Calculated properties

| compound | symmetry | functional | calculated E_g [eV] | experiment |
|---|---|---|---|---|
| orthorhombic cobalt diselenide | Pnnm, no. 58 | HSE06 | 0.00 | CoSe2 (Pa-3): band gap = 0 eV (a metal, no gap) |
| rhombohedral KYbAsO₄ | R-3, no. 148 | r²SCAN | 0.00 | - |
| rhombohedral RhZr₃S₆ | R-3, no. 148 | HSE06 | 0.00 | - |
| orthorhombic CsNaHfO₃ | Cmcm, no. 63 | r²SCAN | 4.60 | - |
| Mg6PdIn3 | P21/m | r²SCAN | 0.00 | - |
| rhombohedral zinc metatitanate | R-3c, no. 167 | HSE06 | 4.01 | ZnTiO3 (R-3): band gap = 3.1 eV |
| monoclinic iridium pentafluoride | C2/c, no. 15 | HSE06 | 1.81 | - |
| tetragonal BaSnSb₂ | I4/mcm, no. 140 | HSE06 | 0.00 | - |